ordered Al0.5In1.5O3 (R3) by PBE (remark: doubtful: it includes the strain energy of another functional's geometry) -> formation energy per atom -1.82 eV/atom
AlB3N2P2 (Pmm2) by PBEsol+D3(BJ) (remark: doubtful: it includes the strain energy of another functional's geometry) -> formation energy per atom -0.21 eV/atom
Ru4Ir (P-3m1) by PET-OMat-S (machine-learned potential) -> formation energy per atom -0.01 eV/atom
Mn3PtCu2Sb3 (P3m1) by r2SCAN (remark: doubtful: it includes the strain energy of another functional's geometry) -> formation energy per atom -0.28 eV/atom
PtAuPd2Zn4 (Pmmm) by PBEsol -> formation energy per atom -0.49 eV/atom
Sr2TiPbO6 (P4/mmm) by SCAN (remark: doubtful: it includes the strain energy of another functional's geometry) -> formation energy per atom -2.63 eV/atom
TlAlBi2 (P4/mmm) by PET-OMAD-S (machine-learned potential) -> formation energy per atom 0.15 eV/atom
Suzuki phase Na6CdCl8 by PBEsol -> formation energy per atom -1.72 eV/atom
InLi3O2 (Cmce) by SevenNet-0 (machine-learned potential) (remark: doubtful: it relaxed to a cell whose proportions differ from the given one's by over 8%) -> formation energy per atom -1.31 eV/atom
cubic K2SnBr6 (Fm-3m) by PBE -> formation energy per atom -1.32 eV/atom [expt.: K2SnBr6 (P21/c): formation enthalpy = -1214 kJ/mol (at 298 K, by solution calorimetry)]
ZrSi5C5Sn (P3m1) by TPSS (remark: doubtful: it includes the strain energy of another functional's geometry) -> formation energy per atom 0.06 eV/atom
rock-salt InN (Fm-3m) by AM05 -> formation energy per atom 0.22 eV/atom [expt.: InN (P63mc): formation enthalpy = -4.8 kcal/mol (298 K)]